Calculated properties

Formula & Symmetry & Case & experiment & Functional & Calculated bandgap [eV] \\
\hline
bismuth selenide chloride & #186 & - & - & DD-r2SCANH+SOC & 1.46 \\
AlInN2 & #160 & -0.8% biaxial strain in the (10-10) plane & Al0.5In0.5N (alloy, wurtzite, P63mc): optical gap = 2.56 eV (film, sputtered on sapphire, degenerate n-type 10^20-10^21 cm-3, Burstein-Moss shifted) & GW (G0W0 from HSE06) & 2.33 \\
Zn3CdSe4 & #160 & - & Zn3CdSe4 (alloy, F-43m): band gap = 2.46 eV (film, 15 K, photoluminescence) & evGW0@r2SCAN & 2.10 \\
Co4ZrSc & #216 & - & - & PBEsol+SOC & 0.00 \\
B2Ga2Al3P7 & #160 & on the lattice of B2Ga2Al3As7 & - & PBEsol0 & 2.20 \\
LaInGaSn & Pmmm & - & - & HISS+SOC & 0.00 \\
nickel ditelluride & #205 & on the lattice of PdTe2 & unstrained NiTe2 (P-3m1): band gap = 0 eV (a metal, no gap) & r2SCAN & 0.00 \\
Ti3TaC2 & #164 & - & - & optB88-vdW & 0.00 \\
Al2CuW & #123 & - & - & HSEsol & 0.00 \\
epsilon1-tricopper germanide & - & - & - & LDA & 0.00 \\
L21 AlCo2Nb & - & +3% shear strain between [001] and [110] & - & PBEsol+SOC & 0.00 \\
Be2Si2PSb3 & #5 & - & - & HSE12s & 1.02 \\
PdRuTi4 & #123 & - & - & r2SCAN+SOC & 0.00 \\
InRb2CsBr4 & #10 & - & - & r2SCAN+rVV10 & 3.48 \\
Ga3Al3Ni4V2 & #139 & - & - & PBEsol & 0.00 \\
AuRbS & #63 & - & - & DD-RSH-CAM & 3.83 \\
ZrHfCa2O6 & #12 & - & - & HSE06 & 4.67 \\
rhombohedral tetraaluminium tricarbide & - & -2% biaxial strain in the (10-10) plane & unstrained Al4C3 (R-3m): band gap = 2.0 eV (approximate value) & optB88-vdW & 1.21 \\
Sn2SrTe3 & #12 & - & - & RS-DDH & 0.90 \\
AuNaBaF6 & #5 & - & - & HSE03 & 3.73 \\
W2SeO5 & #139 & - & - & HSE06 & 0.00 \\
AlBiO3 & #99 & - & - & PBEsol & 1.84 \\
MgCsRbBrCl3 & #107 & +3% biaxial strain in the (001) plane & - & HSE06 & 5.61 \\
TaV3C4 & Pm-3m & - & - & LDA & 0.00 \\
CdZn3O2S2 & #5 & +2% biaxial strain in the (001) plane & - & r2SCAN & 1.31 \\
InPd2Cu & #225 & - & - & r2SCAN+D3(BJ)-ATM & 0.00 \\
ZnCd5S4Te2 & #8 & - & - & HSE06 & 1.33 \\
TaTi3N2 & #44 & - & - & mBEEF & 0.00 \\
pyrite-type platinum dinitride & - & +2.4% biaxial strain in the (001) plane, other dimensions held & - & TASK & 1.01 \\
MoNb4N5 & #38 & - & - & HSE06 & 0.00 \\
AlGa3As2Sb2 & #160 & +2% uniaxial strain along [1-100], other dimensions held & - & r2SCAN & 0.00 \\
Ag2RbFrTeSe & #12 & - & - & HSE06 & 1.09 \\